Simulation summary

Ba2WO5 [Pnma] by r²SCAN+SOC → calculated largest spacing between adjacent energy levels near the Fermi level 3.188 eV, calculated highest occupied to lowest unoccupied eigenvalue gap 3.188 eV [experimental value: band gap 3.9 eV (powder, UV-vis diffuse reflectance)]